Calculated properties

HSE06 gives a sodium atom occupying a ruthenium lattice site in tetragonal Al2Ru [I4/mmm] (1 in 9) a calculated maximum bandgap in the neighbourhood of the Fermi energy of 0.334 eV and a calculated electronic gap between occupied and empty levels of 0.000 eV. Measurements on undoped Al2Ru (Fddd) find a band gap of 0.3 eV (polycrystal, 95% dense, Arrhenius fit of resistivity above 500 K).
optB86b-vdW predicts that Sn substituting for Se in wurtzite ZnSe [P63mc] (1 in 18) (remark: doubtful: it includes the strain energy of another functional's geometry) has a substitution energy of 3.6 eV.
r2SCAN+rVV10 gives rhombohedral KP3Zn4(11-20) surface [R-3m] (10.0 Å film) a conduction band minimum below the vacuum level of 3.4 eV.
PBEsol predicts that LaRhAl4Si2 [P4/mmm] has an electronic DOS in a window of about ±0.4 eV centered on the Fermi energy of 0.321 states/eV per atom.
PBEsol predicts that tetragonal BaCu4O4Pb [I-4m2] has a ΔE_f of -1.0 eV atom⁻¹.
SCAN+rVV10 gives cubic Co4MgZr [F-43m] an electronic DOS in a window of about ±0.4 eV centered on the Fermi energy of 0.856 states/eV per atom, a spin polarization near E_F of -42.65 % and a maximum atom-resolved spin moment of 1.385 Bohr magnetons.
EV93 gives a (110) slab of MnRhZr2 (about 11 Å thick, with Fe for the outermost Mn) a WF of 3.6 eV.
LDA predicts that a copper atom occupying a zinc lattice site in orthorhombic NTi3Zn [Cmcm] (16.7% Cu) has an electronic DOS in a window of about ±0.4 eV centered on the Fermi energy of 0.749 states/eV per atom.